Computed values

compound  symmetry  theory  mean atomic volume [Å^3/atom]  experiment
NaLiBi2Se4  P2/m  r²SCAN+rVV10  25.2  -
monoclinic Sn4NiLiNa3O12  P2/m  DFT (r2SCAN)  12.9  -
cubic GaZnAu  F-43m  DFT (r2SCAN)  18.4  -
orthorhombic Zn2MgO3  Cmc21  hybrid DFT (HSE06)  11.9  -
orthorhombic Ta6TlS4  Pmc21  DFT (r2SCAN)  21.2  -
monoclinic Bi4RhNi  P21/c  r²SCAN+rVV10  23.6  -
Hf5Pt2Cu3In3Pb2  Cm  r²SCAN+rVV10  20.4  -
orthorhombic Ti3Y2O7S2  Cmc21  DFT (r2SCAN)  14.8  -
BaGe  Cmcm  DFT (r2SCAN)  33.1  volume = 32.45 Å³/atom (diffraction)
trigonal PdAg7F4  P-3m1  DFT (r2SCAN)  14.6  -
KMgP  P4/nmm  hybrid DFT (HSE06)  24.9  -
InTi4S8  R-3m  DFT (r2SCAN)  21.4  -